Hf (P6/mmm) / PBEsol+SOC / resistivity ρ at 300 K 37.0 micro-ohm cm [experiment: Hf (hcp, P63/mmc): resistivity 30.6 μΩ cm]
Ca2YBiO6 (R3), holes / r2SCAN+SOC (remark: The holes are so heavy that they may hop rather than move in bands, which the calculation assumes) / absolute Seebeck coefficient S(T = 600 K) at doping level N = 1e+18 cm⁻³ 885 uV/K / absolute Seebeck coefficient S(T = 600 K) at doping level N = 1e+19 cm⁻³ 687 uV/K / absolute Seebeck coefficient S(T = 600 K) at doping level N = 1e+20 cm⁻³ 489 uV/K / absolute Seebeck coefficient S(T = 600 K) at doping level N = 1e+21 cm⁻³ 291 uV/K
AgCuZrTe<sub>3</sub> (C2/m, #12) / r2SCAN+SOC (remark: The undoped crystal's own electrons and holes change the coefficient by 10 μV/K or more up to 10¹⁸ per cm³ at 300 K, up to 10¹⁹ at 600 K and up to 10²⁰ at 900 K, and the second set's often at heavier doping and lower temperature too. Those values hang on the gap, and on giving electrons and holes the same relaxation time. r2SCAN usually makes a gap too narrow. HSE06 gives these bands a gap of 0.54 eV) / n<sub>i</sub> at 300 K 1.6e+17 cm^-3 / n<sub>i</sub> at 600 K 5.9e+18 cm^-3 / n<sub>i</sub> at 900 K 2.7e+19 cm^-3
SrHf(BO<sub>3</sub>)<sub>2</sub> (R-3, #148), mobile electrons / r2SCAN+SOC / absolute Seebeck coefficient S(T = 600 K) at doping level N = 1e+18 cm⁻³ -747 uV/K / absolute Seebeck coefficient S(T = 600 K) at doping level N = 1e+19 cm⁻³ -549 uV/K / absolute Seebeck coefficient S(T = 600 K) at doping level N = 1e+20 cm⁻³ -353 uV/K / absolute Seebeck coefficient S(T = 600 K) at doping level N = 1e+21 cm⁻³ -167 uV/K
SrCrIrO<sub>6</sub> (P312, #149) / r2SCAN+U and HSE06 / position of the strongest infrared absorption band 491 cm⁻¹ / highest infrared intensity among the vibrational modes 2918 km/mol / ΣI_IR 6680 km/mol / max. polar LO freq. 681 cm⁻¹
Mn<sub>2</sub>TiSe<sub>6</sub> (C2/m, #12) / r2SCAN+rVV10 / d<sub>NN</sub>(Mn–Se) 2.47 angstrom / d<sub>NN</sub>(Ti–Se) 2.55 angstrom
IrAsS (Pca2<sub>1</sub>, #29) / DFT (r2SCAN) / Kurtz–Perry effective second-harmonic generation coefficient d<sub>KP</sub> 4.88 pm/V / largest nonlinear optical coefficient d with fundamental and second harmonic polarised in the same direction 8.28 pm/V / Miller δ 0.002 pm/V
BaYCuTe<sub>3</sub> (Cmcm, #63) / r2SCAN+SOC (remark: The undoped crystal's own electrons and holes change the coefficient by 10 μV/K or more up to 10¹⁸ per cm³ at 600 K and up to 10¹⁹ at 900 K, and the second set's often at heavier doping and lower temperature too. Those values hang on the gap, and on giving electrons and holes the same relaxation time. r2SCAN usually makes a gap too narrow. HSE06 gives these bands a gap of 0.90 eV) / undoped electrical conductivity over relaxation time at 300 K 1.3e-05 ×10¹⁸ per Ω m s / undoped electrical conductivity over relaxation time at 600 K 0.010 ×10¹⁸ per Ω m s / undoped electrical conductivity over relaxation time at 900 K 0.13 ×10¹⁸ per Ω m s
MnNb<sub>2</sub>O<sub>6</sub> (Pbcn, #60), 300 K / r2SCAN+U / third-order force as a percentage of the second-order force for classical thermal displacements 15 / percentage contribution of four-phonon processes to the scattering of heat-carrying phonons 4 / coherences' conductivity κ<sub>C</sub> as a percentage of total lattice thermal conductivity 12
Y<sub>4</sub>Zr<sub>3</sub>O<sub>12</sub> (P1, #1) / DFT (r2SCAN) / dominant Raman mode frequency 452 cm⁻¹ / % of total integrated Raman intensity in the dominant peak 7 / absolute Raman efficiency of the dominant peak 29 ×10⁻⁹ per cm per sr / total Raman scattering efficiency S 440 ×10⁻⁹ per cm per sr / Tr(ε<sub>∞</sub>)/3 4.26
Cu<sub>2</sub>WTe<sub>4</sub> (P-42m, #111) / r2SCAN+rVV10 and r2SCAN / elastic constant C<sub>11</sub> 69.1 GPa / elastic constant C<sub>12</sub> 15.9 GPa / elastic constant C<sub>13</sub> 10.3 GPa / elastic constant C<sub>33</sub> 31.1 GPa / elastic constant C<sub>44</sub> 9.8 GPa / elastic constant C<sub>66</sub> 21.8 GPa
ordered GaAs<sub>0.25</sub>P<sub>0.75</sub> (P-43m, #215) / DFT (r2SCAN) / mean linear CTE at 300 K 5.6 10⁻⁶/K / average linear CTE (300–1000 K) 6.4 10⁻⁶/K / full-QHA average linear expansion coefficient α at 300 K 5.7 10⁻⁶/K / mode-averaged Grüneisen parameter ⟨γ⟩ at T = 300 K 0.79 / thermal pressure coefficient at 300 K 1.4 MPa/K / ZPE-induced relative change in equilibrium volume 0.44 % of volume
La<sub>3</sub>NiPt<sub>2</sub>In<sub>3</sub> (P-62m, #189) / DFT (r2SCAN) / resistivity ρ at 300 K 78.0 micro-ohm cm
anatase-type TaON / DFT (r2SCAN) (remark: without LO-TO splitting) / highest Γ-point phonon frequency 793 cm⁻¹ [experiment: TaON (P21/c): highest zone-centre phonon 835 cm⁻¹ (powder, Raman at ambient conditions)]
BeCdGe2P4 (I-4) / DFT (r2SCAN) / position of the strongest infrared absorption band 491 cm⁻¹ / highest infrared intensity among the vibrational modes 1049 km/mol / ΣI_IR 2402 km/mol / max. polar LO freq. 529 cm⁻¹
Cd<sub>2</sub>Sn<sub>2</sub>Sb<sub>3</sub>P (C2, #5) / HSE06+SOC / intrinsic Seebeck coefficient along the direction of highest electrical conductivity at 300 K -271 uV/K / intrinsic Seebeck coefficient along the direction of highest electrical conductivity at 600 K -149 uV/K / intrinsic Seebeck coefficient along the direction of highest electrical conductivity at 900 K -105 uV/K / intrinsic thermopower along the second most conductive direction at 300 K -371 uV/K / intrinsic thermopower along the second most conductive direction at 600 K -181 uV/K / intrinsic thermopower along the second most conductive direction at 900 K -132 uV/K